Q: What does PBE0 give for tetragonal Cu₂InAlS₄ (space group I4̄2m)?
A: The average volume per atom is 20.0 Å³/atom.

Task: estimate the HSE06 result for Pb4S3Se (space group C2/m) (remark: doubtful).
Answer: average electron effective mass 0.16 m0

Task: estimate the HSE06 result for PtNi5 (space group P-6m2) (remark: doubtful: the cell isn't fully relaxed).
Answer: average volume per atom 12.4 Å³/atom

Q: What does WC give for trigonal CPb₃ (space group P3m1)?
A: The density of electronic states g(E) within roughly 0.4 eV on either side of the Fermi level is 0.409 states/eV per atom.

Task: estimate the PBEsol result for Ca2La2Rh (space group P4/mmm).
Answer: average volume per atom 35.0 Å³/atom

Task: estimate the HSE06 result for tetragonal ordered Si₀.₅Ge₀.₅ (space group P4̄m2) (remark: doubtful: it includes the strain energy of another functional's geometry).
Answer: formation enthalpy 0.01 eV per atom

Q: What does r2SCAN give for orthorhombic Cs₄KClI₄ (space group Immm) (remark: doubtful)?
A: The hole effective mass m_h* harmonically averaged over directions is 2.046 m0.

Task: estimate the PET-OMat-S (machine-learned potential) result for HfZrCN (space group Pmm2).
Answer: formation enthalpy -1.30 eV per atom

Q: What does r2SCAN give for monoclinic LiAlS₂O₈ (space group C2/m) (remark: without LO-TO splitting)?
A: The highest Γ-point phonon frequency is 1328 cm⁻¹.

Task: estimate the MACE-MPA-0 (machine-learned potential) result for C3Si2 (space group I41/amd).
Answer: average volume per atom 9.3 Å³/atom

Q: What does PBEsol give for Al4PAs3 (space group Pmm2) (remark: doubtful)?
A: The hole effective mass m_h* harmonically averaged over directions is 0.279 m0.

Task: estimate the rSCAN result for monoclinic Al₄NPAs₂ (space group Pm) (at the lattice parameters of Ga₄NPAs₂) (remark: doubtful: the gap is so narrow that the bands may be crossed or inverted).
Answer: theoretical bandgap 0.13 eV

Q: What does PBEsol give for hexagonal AgBeAs (space group P6₃/mmc)?
A: The formation enthalpy is 0.12 eV per atom.

Task: estimate the r2SCAN result for orthorhombic NbWAu₂ (space group Pmmm) (at the lattice parameters of NbWIr₂).
Answer: density of electronic states g(E) within roughly 0.2 eV on either side of the Fermi level 0.858 states/eV per atom, Fermi-surface average of v_F 3.970 10⁵ m/s and ⟨ρλ⟩ (orientational average) 7.176 10⁻¹⁶ Ω m²

Q: What does vdW-DF3-opt2 give for tetragonal Ni₂CuPb (space group I4/mmm)?
A: The average volume per atom is 13.8 Å³/atom.

Task: estimate the PBEsol result for trigonal HfZr₂O₆ (space group P3̄1m).
Answer: frequency of the lowest Γ-point optical mode (negative values denote imaginary frequencies) 41.19 cm⁻¹, orientationally averaged electronic relative permittivity ε_r,∞ 5.177, mean long-wavelength refractive index 2.275 and optical birefringence (extraordinary minus ordinary) -0.194

Task: estimate the HSE06 result for orthorhombic Sr₂CdSb₂ (space group Cmc2₁) (remark: without LO-TO splitting).
Answer: highest Γ-point phonon frequency 152 cm⁻¹

Task: estimate the r²SCAN+D3(BJ)+SOC result for Li2InBiTe4 (space group P2/m).
Answer: average volume per atom 27.9 Å³/atom

Q: What does SevenNet-l3i5 (machine-learned potential) give for tetragonal SrMn₂Bi₂ (space group I4/mmm) (under 0.5 GPa) (remark: doubtful: it relaxed to a cell whose proportions differ from the given one's by over 8%)?
A: The average volume per atom is 27.0 Å³/atom.

Task: estimate the HISS result for InBiS4 (space group P2/c).
Answer: average volume per atom 24.2 Å³/atom

Task: estimate the SevenNet-l3i5 (machine-learned potential) result for Ta2WMoP4 (space group P-6m2) (remark: without LO-TO splitting).
Answer: highest Γ-point phonon frequency 441 cm⁻¹

Task: estimate the PET-OMat-S (machine-learned potential) result for orthorhombic CsVSe₃ (space group C222₁).
Answer: formation enthalpy -0.87 eV per atom

When unstrained PtS (P42/mmc) is measured, the volume is 18.36 Å³/atom (diffraction).
Task: estimate the GFN1-xTB (tight binding) result for tetragonal PtS (space group P4₂/m) (+0.75% isotropic strain within the (001) plane).
Answer: average volume per atom 17.9 Å³/atom

Q: What does optB88-vdW give for orthorhombic GeS (space group Pnma) (+4.5% shear strain between [010] and [100])?
A: The strain energy per atom is 2.329 meV per atom and the shear stress τ is 0.740 GPa.

Q: What does SevenNet-0 (machine-learned potential) give for CaSnS3 (space group R-3c)?
A: The frequency of the lowest Γ-point optical mode (negative values denote imaginary frequencies) is -128.8 cm⁻¹.

Task: estimate the PBEsol result for MgSc3Ag2 (space group P4/mmm) (on the lattice of MgSc3Pd2).
Answer: frequency of the lowest Γ-point optical mode (negative values denote imaginary frequencies) 86.32 cm⁻¹

Q: What does PET-OMat-S (machine-learned potential) give for triclinic SrCuAgGeS₃Se (space group P1)?
A: The formation enthalpy is -0.73 eV per atom.

Task: estimate the HSE06 result for hexagonal La₂PtPdP₂ (space group P6̄m2) (under biaxial strain of +2% in the (0001) plane, other dimensions fixed) (remark: without LO-TO splitting).
Answer: highest Γ-point phonon frequency 244 cm⁻¹

Q: What does HSE06 give for Co3Pt (space group Pm-3m)?
A: The stiffness matrix element C44 is 127.6 GPa, the max. atomic spin moment m_s is 2.237 μB, the ν (Hill average) is 0.189, the polycrystalline longitudinal elastic wave velocity v_l is 4.253 km s⁻¹, the shear sound speed (polycrystalline) is 2.635 km s⁻¹ and the Debye temperature Θ_D from the average sound velocity is 370.5 K.

Q: What does HSE06 give for hexagonal Mg₄IrRhGe₂ (space group P6̄m2)?
A: The density of electronic states g(E) within roughly 0.2 eV on either side of the Fermi level is 0.239 states/eV per atom.

Q: What does PET-OMat-S (machine-learned potential) give for stannite Ag₂ZnSiSe₄ (space group I4̄2m)?
A: The highest zone-center phonon frequency of the computed cell is 388.5 cm⁻¹.

Task: estimate the r2SCAN result for Si3CSn2 (space group Imm2) (+1.5% biaxial strain in the (100) plane, other dimensions held).
Answer: average nearest-neighbor distance 2.339 Å, shortest C–X distance (X in the first shell) 2.120 Å and longest C–neighbour distance in the first coordination sphere 2.333 Å